Simulation summary

* InNbO4 (indium niobate) (space group C2/m): HSE V/N 14.2 A^3/atom [experiment: InNbO4 (P2/c): volume = 11.96 Å³/atom (diffraction)]
* KNa7O4 (space group Imm2): HSE mixing enthalpy with respect to P42/mnm K2O and P42/mnm Na2O 16.84 meV atom⁻¹
* kesterite-type CZGS, Ni at the Cu position (site 2 of 2), 25% Ni doping: PBEsol+DMFT maximum long-time d-shell magnetic moment in the paramagnetic phase 0.930 μB, max. d-shell μ_inst 1.038 μB
* Cu4GaTe5 (space group R3m): MVS density of states within about 0.2 eV of the Fermi energy 0.558 states/eV per atom
* MgScRhZn (space group F-43m), (110) surface, 4.5 Å film: BEEF-vdW (remark: doubtful: it includes the strain energy of another functional's geometry) surface formation energy 1.15 J/m^2
* Ca2Pt4GaSn3 (space group P-4m2), neutral H interstitial, 30-atom cell: r2SCAN+SOC density of states within about 0.4 eV of the Fermi energy 0.426 states/eV per atom
* TiSnS3Se (space group P3m1), neutral S vacancy (site 2 of 6), supercell of 36 atoms: rev-vdW-DF2 calculated gap between the highest occupied and lowest unoccupied levels 0.000 eV
* CsK4H5 (space group C2/m), (010) surface, 8.1 Å film: r2SCAN+SOC surface formation energy 0.29 J/m^2
* Mg6Ag5Sn (space group C2/m): r²SCAN lattice parameter a 8.296 Å, length of lattice vector b 14.10 Å, lattice parameter c 4.674 Å
* BaIrAl4 (space group Pmma): HISS calculated band gap E_g 0.00 eV
* alpha-ZrNCl (space group Pmmn): r2SCAN+rVV10 (remark: doubtful) conduction-band effective mass 0.54 m_e
* SrMnP (space group P4/nmm), Cr at the Mn position, site fraction 1/8: GGA-PBEsol density of states within about 0.4 eV of the Fermi energy 0.692 states/eV per atom, spin polarisation near the Fermi level -21.81 %, M_tot per cell 12.41 μB, highest spin magnetic moment among all atomic sites 1.607 μB
* Mg3Y2Au4, (10-10) film, about 8 Å thick (on the ordered crystal's own axes), with Cu for the outermost Au: HSE12 calculated band gap E_g 0.00 eV
* MnFePd4Al8 (space group P2/m): AM05 (remark: doubtful: it includes the strain energy of another functional's geometry) mixing enthalpy with respect to R-3m MnPd2Al4 and R-3m FePd2Al4 2.317 meV atom⁻¹
* Sc2InSe (space group P63/mmc), (11-20) surface, 5.4 Å film: HSE density of states within about 0.2 eV of the Fermi energy 0.617 states/eV per atom
* Ti3Au4 (space group I4/mmm): r²SCAN lattice parameter a 3.371 Å, lattice parameter c 20.76 Å, density 13.11 g/cm³, ⟨d_NN⟩ 2.755 Å, separation of the closest pair of atoms 2.739 Å